Computed values

crystal & space group & case & functional & remark & ionization potential (IP) [eV] & lab value \\
\hline
Ba$_{2}$CoN$_{2}$ & - & (001) slab, roughly 13 angstroms thick, using the ordered phase's crystallographic axes, outermost nitrogen atoms replaced by phosphorus & HSE06 & doubtful & 1.3 & - \\
TiRhAs & F-43m & (110) surface, 6.2 Å film & HSE06 & - & 4.1 & - \\
Cd$_{2}$HgS$_{2}$Te (100) & I$\bar{4}$m2, #119 & t$_{film}$ = 6.5 Å & sX-LDA & - & 5.7 & - \\
Ga$_{2}$TeSe & Pnma, #62 & 2D sheet, number of layers: 1 & HSE06+D3 & - & 6.0 & - \\
HRhS$_{2}$ & - & 2D sheet & HSE06 & - & 6.2 & - \\
Cu$_{2}$HfS$_{3}$ (110) & C2/m, #12 & t$_{film}$ = 10.8 Å & HSE06 & - & 6.1 & - \\
copper indium telluride (100) & Pmn2$_{1}$, #31 & t$_{film}$ = 6.6 Å & r2SCAN & - & 4.9 & - \\
indium sulfide & Pbam, #55 & 2D sheet, 2 layers thick & HSE06+D3(BJ) & - & 6.9 & - \\
Hf$_{4}$ZrS$_{4}$Se$_{6}$ & Cm, #8 & 2D sheet, number of layers: 1 & r²SCAN+D3(BJ) & - & 6.1 & - \\
Sc$_{2}$In$_{3}$N$_{5}$ (11$\bar{2}$0) & R3m, #160 & t$_{film}$ = 7.0 Å & r2SCAN & - & 4.6 & - \\
RbAu$_{2}$AsS$_{4}$ (100) & I222, #23 & t$_{film}$ = 9.3 Å & TPSS & - & 5.5 & - \\
Be$_{3}$ZnO$_{4}$ (100) & I$\bar{4}$2m, #121 & t$_{film}$ = 6.0 Å & HISS & - & 8.0 & - \\
TiGeO$_{4}$ (100) & C2/m, #12 & t$_{film}$ = 14.0 Å & r²SCAN+D3(BJ) & - & 6.4 & - \\
Bi$_{3}$InSe$_{6}$ (110) & Cmc2$_{1}$, #36 & t$_{film}$ = 8.9 Å & PBEsol+D3(BJ) & - & 5.4 & - \\
yttrium tantalate (100) & Pmn2$_{1}$, #31 & t$_{film}$ = 3.5 Å & r²SCAN+rVV10 & - & 6.1 & - \\
Ba$_{2}$Nb$_{2}$O$_{7}$ (110) & C2/m, #12 & t$_{film}$ = 18.6 Å & HSE06 & - & 7.1 & - \\
In4AlP2As3 & Cm & (010) surface, 6.3 Å film & HSE06 & - & 5.6 & - \\
LaPtAs (110) & I4$_{1}$md, #109 & t$_{film}$ = 8.9 Å & HSE06 & - & 3.8 & - \\
CsNaPH & P3m1 & (11-20) surface, 5.1 Å film & rMS-RPBEl & - & 1.7 & - \\
LaOAt & - & neutral At vacancy in a sheet, 24-atom cell & r2SCAN & doubtful & 3.5 & - \\
Fr$_{2}$HCl (10$\bar{1}$0) & R$\bar{3}$m, #166 & t$_{film}$ = 8.2 Å & r2SCAN & - & 2.9 & - \\
Fr4OCl2 & I4/mmm & (100) surface, 11.6 Å film & HISS & - & 3.1 & - \\
lithium aluminum selenide (010) & Pna2$_{1}$, #33 & t$_{film}$ = 4.1 Å & revTPSS & - & 6.1 & - \\
ilmenite-type calcium stannate (10$\bar{1}$1) & - & t$_{film}$ = 9.1 Å & HISS+SOC & - & 6.7 & CaSnO3 (Pnma): ionisation energy 8.305 eV (film, 12 nm, in situ UPS) \\